DFT results

DFT (r2SCAN) run on orthorhombic TiW2Al9 in Fmmm finished: calculated band gap = 0.00 eV
hybrid DFT (HSE06) run on Cs2MgI4 in I4/mmm, (100) surface, 5.8 Å film finished: calculated band gap = 3.94 eV
hybrid DFT (HSE06) run on Zr3Au in P4/mmm, (110) surface, 11.3 Å film finished: calculated band gap = 0.00 eV; vs lab value: bulk Zr3Au (Pm-3n): band gap = 0 eV (a metal, no gap)
HISS run on Mg4AgIn5, (110) film, about 9 Å thick, with Cd for the outermost In finished: calculated band gap = 0.00 eV
TASK run on tetragonal AcZnAsO in P4/nmm finished: calculated band gap = 1.24 eV
HSEsol run on RhNi in I41/amd, (100) surface, 5.4 Å film finished: calculated band gap = 0.00 eV
DFT (PBEsol) run on Pd2Te3 in P-3m1, (10-10) surface, 10.6 Å film finished: calculated band gap = 0.00 eV
DFT-LDA run on Y3Sc2 in R-3m finished: calculated band gap = 0.00 eV
PBEsol+D3(BJ) run on orthorhombic ZnGaNS in Pmc2_1 finished: calculated band gap = 1.00 eV
hybrid DFT (HSE06) run on monoclinic Ni3Te2Se4(010) slab in C2/m, 3.7 Å film finished: calculated band gap = 0.00 eV
hybrid DFT (HSE06) run on orthorhombic Ga2Al3As3Sb2(100) slab in Imm2, 4.1 Å film finished: calculated band gap = 1.66 eV
HSE12 run on tetragonal Al3PAs2(100) slab in I-4m2, 6.0 Å film finished: calculated band gap = 1.10 eV